Task: estimate the PBEsol result for ilmenite LiNbO3 (-1.5% biaxial strain in the (0001) plane).
Answer: calculated band gap 3.94 eV
As measured, unstrained LiNbO3 (R3c) has a band gap of 4.0 eV (approximate value).

Task: estimate the HSE06@PBE result for bulk Janus 3R-MoSSe.
Answer: calculated band gap 1.11 eV
In the lab, MoSSe (P3m1) shows an optical gap of 1.78 eV (film, 1 layer, 0 K, photoluminescence of the neutral exciton).

Task: estimate the r2SCAN result for Mn3NPt [P-4m2].
Answer: calculated band gap 0.00 eV

Task: estimate the PBE0@PBE result for rock-salt IRb [Fm-3m] (at 1.5 GPa).
Answer: calculated band gap 5.76 eV
In experiments on IRb (rocksalt, Fm-3m) at ambient pressure, the band gap is 6.0 eV (80 K, direct, Γ15(3/2)-Γ1 interband threshold, optical absorption).

Task: estimate the PBEsol result for Ag2Cu4Ni [I4mm] (at 8 GPa).
Answer: calculated band gap 0.00 eV

Q: What does r2SCAN+SOC give for HgSe2Zn [P6_3mc]?
A: The calculated band gap is 0.17 eV.

Task: estimate the HSE06@PBE result for wurtzite MgS [P6_3mc].
Answer: calculated band gap 4.37 eV

Task: estimate the HSE06 result for CsI3Mn [P6_3/mmc] (remark: doubtful: the k-points may have missed a band edge, or a crossing of bands).
Answer: calculated band gap 3.95 eV

Task: estimate the PBE+D3(BJ) result for β-InSe (-4.5% biaxial strain in the (0001) plane, other dimensions held).
Answer: calculated band gap 0.97 eV
When unstrained InSe (P63/mmc) is measured, the band gap is 1.34 eV (single crystal, 17 K, optical absorption edge).

Q: What does PBEsol give for wurtzite MgTe [P6_3mc]?
A: The calculated band gap is 2.40 eV.
As measured, it has a band gap of 3.49 eV (β, wurtzite, direct).

Q: What does PBEsol give for γ-FeH2Ti [Cmmm] (remark: doubtful)?
A: The calculated band gap is 0.00 eV.

Q: What does PW91 give for C4Ta2TiV [C2/m] (+1.2% uniaxial strain along [010])?
A: The calculated band gap is 0.00 eV.

Task: estimate the r2SCAN+rVV10 result for hexagonal BN (-0.5% biaxial strain in the (0001) plane).
Answer: calculated band gap 4.15 eV
Experimentally, unstrained BN (hexagonal, P63/mmc) has a band gap of 6.4 eV (approximate).

Q: What does RPBE give for AlAsBSb [R3m] (at 1 GPa)?
A: The calculated band gap is 0.00 eV.

Task: estimate the GLLB-SC result for a 2D sheet of Ge5S4Se4Sn3.
Answer: calculated band gap 1.17 eV

Q: What does r2SCAN give for Co2InScZr [Cmmm] (at 7.5 GPa)?
A: The calculated band gap is 0.00 eV.